{"compound": "C8H10ClNO", "space_group": "P-1", "method": "rVV10", "E_form [eV per atom]": -0.31}
{"compound": "VPb", "space_group": "P213", "method": "r²SCAN", "electronic density of states near the Fermi level (within about 0.2 eV) [states/eV per atom]": 0.740}
{"compound": "Pt2NiCu2Al5", "space_group": "Cm", "method": "r²SCAN", "volume [A^3/atom]": 14.3}
{"compound": "HfV3O8", "space_group": "C2/m", "method": "GGA-PBEsol", "electronic density of states near the Fermi level (within about 0.4 eV) [states/eV per atom]": 0.538, "degree of spin polarisation around E_F [%]": 87.86, "maximum local spin moment [μ_B]": 1.031}
{"compound": "Au2AlBO4", "space_group": "I-4", "method": "r²SCAN", "volume [A^3/atom]": 11.1}
{"compound": "ordered NaAuSe0.5S2.5", "space_group": "C2", "method": "OFR2", "calculated lowest direct bandgap [eV]": 1.786}
{"compound": "TlCrO2Cl2", "space_group": "Pmm2", "system": "ferromagnetic (010) sheets with alternating magnetization", "method": "HSE06", "magnetization M [μ_B/atom]": 0.00}
{"compound": "MgNb2B6", "space_group": "P6/mmm", "method": "r²SCAN", "calculated VBM–CBM gap [eV]": 0.00}
{"compound": "Mg2ZnTe3", "space_group": "Immm", "method": "SevenNet-0 (machine-learned potential)", "volume [A^3/atom]": 25.9}
{"compound": "Sr3Ta2TiO9", "space_group": "P-3m1", "system": "[11-20] axis strained uniaxially by -0.8%", "method": "r²SCAN", "volume [A^3/atom]": 12.7}
{"compound": "CdHg3Zn3S7", "space_group": "R3m", "method": "HSE06", "calculated lowest direct bandgap [eV]": 1.280, "median of the energy distribution of optical transitions [eV]": 6.425}
{"compound": "LaLuO3", "space_group": "R-3c", "measured": "LaLuO3 (Pnma): optical gap = 5.6 eV (at an unstated temperature, on a single crystal)", "method": "r²SCAN", "calculated VBM–CBM gap [eV]": 4.42}
{"compound": "coesite (SiO2)", "space_group": "C2/c", "system": "-1% (100) biaxial strain", "measured": "unstrained SiO2 (C2/c): volume = 12.71 Å³/atom (diffraction)", "method": "SevenNet-0 (machine-learned potential)", "volume [A^3/atom]": 11.7}
{"compound": "Mg3S2Te", "space_group": "P63mc", "method": "GGA-PBEsol", "volume [A^3/atom]": 25.7}
{"compound": "CoPdO3", "space_group": "R3c", "system": "100% unlike-species pairs, R3 ordering", "method": "r²SCAN", "ρ_calc [g/cm³]": 7.171, "mean NN distance [Å]": 1.924}
{"compound": "L10 FePt", "measured": "net moment = 1.7 μB/atom", "method": "SCAN+rVV10", "magnetization M [μ_B/atom]": 1.74}